| formula | symmetry | case | functional | volume [Å³ per atom] | expt. |
|---|---|---|---|---|---|
| rhombohedral Mn₃Co₃S₈ | R-3m, rhombohedral | -1.2% isotropic strain within the (0001) plane | PBE | 15.3 | - |
| trigonal PdPtS₂ | P-3m1, trigonal | - | r2SCAN | 16.6 | - |
| tetragonal KRuO₄ (potassium perruthenate) | I4₁/a, tetragonal | +1.5% isotropic strain within the (110) plane | PBEsol | 16.9 | unstrained KRuO4 (I41/a): volume = 17.03 Å³/atom (diffraction) |
| orthorhombic In₃GaP₂As₂ | Amm2, orthorhombic | - | CHGNet 0.3.0 (machine-learned potential) | 26.3 | - |
| Sc4SeTe5 | R-3m | - | rev-vdW-DF2 | 28.2 | - |
| trigonal CdPtSe₂ | P-3m1, trigonal | - | PBE | 25.9 | - |
| orthorhombic Hg₃SSeTe | Imm2, orthorhombic | - | PBEsol | 29.6 | - |
| rhombohedral Na₂TaNbO₆ | R3, rhombohedral | -1.5% isotropic strain within the (0001) plane | PBE | 12.0 | - |
| monoclinic SrV₃O₈ | P2₁/m, monoclinic | - | PBE+U | 13.7 | - |
| rhombohedral GaBP₂ | R3m, rhombohedral | [0001] axis strained uniaxially by -1% | rSCAN | 15.9 | - |
| cubic Ta₃Al | Pm-3n, cubic | - | PBEsol | 17.1 | - |
| Pr2Fe7Hg4In12 | Cmmm | - | PBE | 21.9 | - |
| trigonal Zr₂GeSiO₈ | P3m1, trigonal | - | PBEsol | 23.8 | - |
| GeSi3O8 | P2/m | - | rigid-ion Morse (force field) | 8.6 | - |
| CuAu-ordered GaAlAs2 | P-4m2 | - | r2SCAN | 22.9 | - |
| BaTiO3 | Amm2 | +0.75% biaxial strain in the (010) plane | PBEsol | 12.8 | unstrained BaTiO3 (Amm2): volume = 12.87 Å³/atom (diffraction) |
| tetragonal Ba₂ScTaO₆ | P4/mmm, tetragonal | - | PBE | 14.3 | - |
| CsTlFBr | P4mm | - | LDA | 32.8 | - |
| Pd2Ni2SiGe3 | Pm | +1% biaxial strain in the (001) plane | SevenNet-l3i5 (machine-learned potential) | 14.9 | - |
| rhombohedral InGaPAs | R3m, rhombohedral | - | GFN1-xTB (tight binding) | 24.4 | - |
| wurtzite GaSb | P63mc | started as wurtzite | RPBE | 31.6 | - |
| orthorhombic TiSi (titanium monosilicide) | Cmmm, orthorhombic | - | PBEsol | 14.2 | - |
| rhombohedral Ba₆SrV₁₀ | R-3m, rhombohedral | - | PBE | 30.4 | - |
| tetragonal CdCl₂ (cadmium chloride) | P4₂/mnm, tetragonal | - | PBE | 27.0 | CdCl2 (R-3m): volume = 24.94 Å³/atom (diffraction) |